Computed values

## Ti3NbCN3 in No. 99
HSE06 hybrid DFT results
theoretical band-gap energy: 0.00 eV

## CdHgSTe in No. 25, biaxial ε∥ = +1.6%, (001) plane
PBEsol0 results
theoretical band-gap energy: 1.10 eV

## AlSiTe in No. 166
rev-vdW-DF2 results
hole effective mass (harmonic mean over directions): 0.303 m0
Voigt–Reuss–Hill shear modulus: 21.37 GPa
E_VRH: 52.45 GPa
c11: 94.98 GPa
c12: 24.35 GPa

## B2 RhGa in No. 221
DFT-LDA results
V/N: 13.2 Å³/atom
expt.: volume = 13.55 Å³/atom (diffraction)

## Mg2GeSiP4 in No. 82
r2SCAN+D3(BJ)-ATM results
heat of formation: -0.46 eV/atom

## HfO2 in Pca21, -2% biaxial strain in the (100) plane
r2SCAN meta-GGA results
theoretical band-gap energy: 5.02 eV
expt.: HfO2 (phase not stated): band gap = 6.0 eV (gate oxide)

## Mg3HfTi2N6 in C2/m
MACE-MPA-0 (machine-learned potential) results
V/N: 10.4 Å³/atom

## MgCaNi2P2 in No. 164
GGA-PBEsol results
V/N: 14.9 Å³/atom

## rock-salt SnP in Fm-3m
M06-SX results
theoretical band-gap energy: 0.00 eV

## Cs2SiH6 in Fm-3m
DFT-LDA results
direction-averaged optical dielectric constant: 3.560
long-wavelength index of refraction (isotropic average): 1.887
signed birefringence (nε − nω): 0.000

## TiCo2Al in Fm-3m, on the lattice of TiAg2Al
MACE-MPA-0 (machine-learned potential) results
wavenumber of the lowest-lying optical phonon at the Brillouin zone centre (negative if imaginary): 96.66 cm^-1

## Ca2AuP in R3m
PET-OMAD-S (machine-learned potential) results
remark: without LO-TO splitting
highest Γ-point phonon frequency: 263 cm^-1